Computed values

When W17O47 (P2/m) is calculated with r²SCAN+U (remark: the magnetic order is undecided), the maximum on-site magnetic moment is 0.62 μB, the μ_0M is 0.02 T, the abs((N_↑ − N_↓)/(N_↑ + N_↓)) at E_F is 7 % and the magnetic energy difference ΔE = E_other − E_FM (lowest-energy other order) is -5 meV per magnetic atom.

When Mg3V2O8 (Cmce) is calculated with r²SCAN+rVV10, the single-particle level of the hole polaron measured from the VBM is 1.66 eV and the self-trapped hole (STH) binding energy is 0.582 eV.

We ran r2SCAN on Li5MgPb3 (P63/mcm) and found that its mass density is 6.13 g/cm3, its energy relative to competing phases is 29 meV per atom, its cohesive energy per atom is 2.32 eV atom⁻¹ and its Fermi-level density of states is 0.32 per eV per atom.

When NiCu8 (P-3m1) is calculated with r2SCAN, the V/N is 11 A^3/atom.

We ran r2SCAN on Ho5Tl3 (I4/mcm) (remark: 4f moments left out) and found that its net spin moment is 0.0 μB/atom.

When the (10-14) surface of ScTiN2 (R-3m) is calculated with r2SCAN, the work function φ is 2.4 eV.

We ran r²SCAN+U on NaFeMo2O8 (C2/c) and found that its V/N is 15 A^3/atom.

When PdGa24B7N32 (P1) is calculated with r2SCAN, the ΔH_f is -0.5 eV atom⁻¹.

When beta-FeSi2 is calculated with r²SCAN+rVV10, the V/N is 12 A^3/atom. When it is measured, the volume is 12.54 Å³/atom (diffraction).

We ran r²SCAN+U on the (2-1-16) surface of MgCdFe2Ti2(PO4)6 (R3) (remark: perhaps lowered by a distortion) and found that its surface energy per unit area is 0.8 J/m².

We ran r2SCAN on the (10-13) surface of C40 NbSi2 (P6422) and found that its surface energy per unit area is 2.3 J/m².

We ran r2SCAN on the (001) surface of parkerite-type Ni3Bi2S2 (spin polarization neglected) and found that its surface energy per unit area is 0.2 J/m².

We ran r2SCAN on KIn7Nb8F48 (R-3) and found that its mass density is 3.41 g/cm3, its energy relative to competing phases is 23 meV per atom and its cohesive energy per atom is 4.77 eV atom⁻¹.

When Mn2Ni (Pnma) is calculated with r²SCAN+rVV10, the K_0 is 121 GPa.

When BiGa26N27 (Fm-3m) is calculated with r²SCANh, the theoretical bandgap is 1.9 eV.

We ran band alignment in G0W0 (on r²SCAN's bands) on the (0001) surface of MoSeS (P-3m1) (remark: about 0.7 eV more on a face of like energy) and found that its IP (G0W0, most stable surface) is 5.29 eV and its depth of the G0W0 quasiparticle conduction band edge below the vacuum level is 4.05 eV.

When PrRhI (P4/nmm) is calculated with r²SCAN+D4, the mass density is 7.02 g/cm3, the energy relative to competing phases is 171 meV per atom and the Fermi-level density of states is 0.24 per eV per atom.

We ran r2SCAN on SrLa8MgSi6O26 (P3) and found that its ΔH_f is -3.5 eV atom⁻¹.

When Y2GaTe (P63/mmc) is calculated with PBEsol, the mass density is 5.77 g/cm3, the energy relative to competing phases is 185 meV per atom and the Fermi-level density of states is 0.59 per eV per atom.

We ran a learned potential on TaNb4C5 (Immm) and found that its energy difference E(lowest other structure found) − E(crystal) with both relaxed by an ML potential instead of DFT is 0.0 meV per atom.

When RbMg(CO3)F (P-62m) is calculated with r2SCAN, the net spin moment is 0.0 μB/atom.

When Y3GaO6 (Cmc21) is calculated with HSE06, the theoretical bandgap is 5.5 eV. In experiments on it, the band gap is 5.49 eV (powder, UV-visible absorption).

When the Be_i defect in MgZn4Te5 (P3m1) is calculated with r²SCAN+rVV10, the relaxation volume of one Be interstitial is 6.4 Å^3 and the total magnetic moment of the cell with one extra Be atom relative to the pristine cell is 0.00 μB.

When Sc4Ge2C (I4/mmm) is calculated with r2SCAN, the rigidity modulus is 68 GPa and the Young's modulus of elasticity is 166 GPa.